orthorhombic ScAlNb2Te6 (scandium aluminum niobium telluride) [Pmn2_1] was studied in r2SCAN+rVV10, where its volume per atom equals 27 A^3/atom.
Within r2SCAN, cubic iron(I) hydride (FeH) [Fm-3m] is found to have a volume per atom of 7 A^3/atom.
orthorhombic TlPb2BiO4 (thallium lead bismuth oxide) [Pmn2_1] was studied in r2SCAN+rVV10, where its volume per atom equals 19 A^3/atom.
Within r2SCANh, Li7Mn20O40 [Cm] is found to have a volume per atom of 10 A^3/atom.
orthorhombic BaMgSb2 (barium magnesium antimonide) [Pnma] was studied in r2SCAN+rVV10, where its volume per atom equals 32 A^3/atom.
Within r2SCAN+U, magnesium monoxide (MgO) is found to have a volume per atom of 9 A^3/atom. Experiment gives it a volume of 9.34 Å³/atom (diffraction).
Ba3Mn2As2Te2 [R-3m] was studied in r2SCAN+rVV10, where its volume per atom equals 32 A^3/atom.
orthorhombic CaMoO3 (calcium molybdenum oxide) [Imma] was studied in r2SCAN+rVV10, where its volume per atom equals 12 A^3/atom. Measurements on CaMoO3 (Pnma) find a volume of 11.84 Å³/atom (diffraction).
Within r2SCAN, tetragonal TiTa2AgZnSn2Ge [P4bm] is found to have a volume per atom of 19 A^3/atom.
Within r2SCAN+rVV10, monoclinic Ru3P4 (ruthenium phosphide) [Pm] is found to have a volume per atom of 14 A^3/atom.
Within r2SCAN, triclinic Ba2GaSe3 (barium gallium selenide) [P-1] is found to have a volume per atom of 35 A^3/atom.
Within r2SCAN+rVV10, alpha-magnesium silver antimonide is found to have a volume per atom of 22 A^3/atom. As measured, it has a volume of 22.27 Å³/atom (diffraction).
Within r2SCAN, orthorhombic cadmium polonide (CdPo) [Pnnm] is found to have a volume per atom of 38 A^3/atom. In experiments on CdPo (F-43m), the volume is 37.01 Å³/atom (diffraction).
trigonal intermetallic ScMgNi5 [P3m1] was studied in r2SCAN, where its volume per atom equals 13 A^3/atom.
rhombohedral Ba2CeZrO6 (barium cerium zirconium oxide) [R-3] was studied in r2SCAN, where its volume per atom equals 16 A^3/atom.
Within r2SCAN, K2Na3B3 [P4mm] is found to have a volume per atom of 32 A^3/atom.